First-principles data

DFT-r2SCAN run on NbO2Br (Ama2) finished: computed direct band gap = 2.15 eV
r²SCAN+rVV10 run on Y2CuO2I3 (P4/nmm) finished: computed direct band gap = 2.40 eV
DFT-HSE06 run on BaHCl (P4/nmm) finished: computed direct band gap = 4.36 eV
DFT-HSE06 run on CaKH3 (Pm-3m) finished: computed direct band gap = 4.51 eV
DFT-HSE06 run on zinc-blende AlP finished: computed direct band gap = 4.20 eV [measured: smallest direct gap = 3.62 eV (zincblende, 300 K, excitonic gap, photoluminescence)]
DFT-HSE06 run on Rb2CsBN2 (I4/mmm) finished: computed direct band gap = 2.68 eV
DFT-HSE06 run on ZnCs2H4 (P-3m1) finished: computed direct band gap = 4.22 eV
DFT-HSE06 run on PbGeTeO6 (P312) finished: computed direct band gap = 3.83 eV
DFT-HSE06 run on Pb2WO5 (C2/m) finished: computed direct band gap = 4.29 eV [measured: Pb2WO5 (C2/c): band gap = 3.4 eV (powder, UV/Vis reflectance edge)]
DFT-r2SCAN run on SrB2O4 (Pbcn) finished: computed direct band gap = 5.74 eV
DFT-HSE06 run on Ra2DyNbO6 (Fm-3m) (remark: 4f levels left out) finished: computed direct band gap = 4.60 eV
DFT-HSE06 run on SnMgNa2 (P63/mmc) finished: computed direct band gap = 0.54 eV
DFT-r2SCAN run on Y2O2S (P63/mmc) finished: computed direct band gap = 3.51 eV
DFT-r2SCAN run on Hf2SiO6 (I41/a) finished: computed direct band gap = 5.19 eV
r²SCAN+rVV10 run on PbHfO4 (Cmmm) finished: computed direct band gap = 1.51 eV
rev-vdW-DF2 run on B2SeS (Cm) finished: computed direct band gap = 2.41 eV
DFT-r2SCAN run on HfCaF6 (Fm-3m) finished: computed direct band gap = 8.25 eV
DFT-HSE06 run on Be2BaO3 (R3) finished: computed direct band gap = 5.15 eV
DFT-HSE06 run on ThTlSbO6 (P312) finished: computed direct band gap = 3.97 eV
DFT-HSE06 run on SrTaSbO6 (P312) finished: computed direct band gap = 4.83 eV
DFT-HSE06 run on TiYKO4 (P-421m) finished: computed direct band gap = 4.16 eV
DFT-HSE06 run on LiRbO (Cmce) finished: computed direct band gap = 3.95 eV
r²SCAN+rVV10 run on TiGe3O8 (P-4m2) finished: computed direct band gap = 3.60 eV
DFT-HSE06 run on CaIn2Te4 (Cccm) finished: computed direct band gap = 1.82 eV
PBE0 run on Cd2P2O7 (C2/m) finished: computed direct band gap = 6.25 eV, crystallographic density Dx = 4.79 g/cm3 [measured: Cd2P2O7 (P-1): density = 4.965 g/cm³ (288 K)]
DFT-r2SCAN run on Na3ErCl6 (C2/m) (remark: 4f levels left out) finished: computed direct band gap = 5.92 eV
DFT-HSE06 run on U2Ag2O7 (Imma) finished: computed direct band gap = 3.02 eV
DFT-r2SCAN run on MnNdSbO (P4/nmm) (remark: 4f levels left out) finished: computed direct band gap = 1.06 eV
DFT-HSE06 run on ferroelectric TaLiO3 finished: computed direct band gap = 5.49 eV [measured: smallest direct gap = 4.9 eV (298 K)]
HSE06+D3 run on Al2CO (P-4m2) finished: computed direct band gap = 2.38 eV, crystallographic density Dx = 3.16 g/cm3 [measured: Al2CO (wurtzite, P63mc): density = 3.09 g/cm³ (X-ray density)]
DFT-HSE06 run on Cs2ICl (R-3m) finished: computed direct band gap = 5.47 eV
DFT-HSE06 run on NaTlF4 (P4/mmm) finished: computed direct band gap = 4.10 eV